Computed values

When NbMo2S3Se3 (P3m1) is calculated with r²SCAN+D3(BJ), the volume per atom is 20 A^3/atom.
We ran LDA on Np3Tl (Pm-3m) (remark: doubtful) and found that its volume per atom is 21 A^3/atom. Experimentally, Np3Tl (Pm-3m) has a volume of 26.16 Å³/atom (diffraction).
We ran PET-OMat-S (machine-learned potential) on ZrCrSb (Pnma) and found that its volume per atom is 19 A^3/atom.
We ran PET-OMat-S (machine-learned potential) on permingeatite (Cu3SbSe4) (-1% strain applied along the [001] axis) and found that its volume per atom is 23 A^3/atom. Experiment gives unstrained Cu3SbSe4 (I-42m) a volume of 22.59 Å³/atom (diffraction).
We ran r²SCAN on tetragonal V6WNb (P4/mmm) and found that its volume per atom is 14 A^3/atom.
We ran PBEsol on Sr2MgAl7 (P-4m2) and found that its volume per atom is 22 A^3/atom.
When trigonal Ge3Si8C (P3m1) is calculated with GFN1-xTB (tight binding), the volume per atom is 21 A^3/atom.
When rhombohedral carbon oxysulfide (R3m) is calculated with r²SCAN+D3(BJ), the volume per atom is 21 A^3/atom.
When BiInO3 (Pna21) (-0.8% uniaxial strain along [010]) is calculated with r²SCAN, the volume per atom is 14 A^3/atom. Experimentally, unstrained BiInO3 (Pna21) has a volume of 13.99 Å³/atom (diffraction).
We ran HSE06 on monoclinic potassium tetrachloroplumbate(II) (C2/m) (biaxially strained by +1.6% in the (001) plane) and found that its volume per atom is 33 A^3/atom.
We ran SevenNet-l3i5 (machine-learned potential) on tetragonal Mn2FeZn3 (P4/mmm) (remark: not the ground state) and found that its volume per atom is 13 A^3/atom.
We ran PET-OMat-S (machine-learned potential) on monoclinic Si7C (Pm) (under an applied pressure of 5 GPa) and found that its volume per atom is 17 A^3/atom.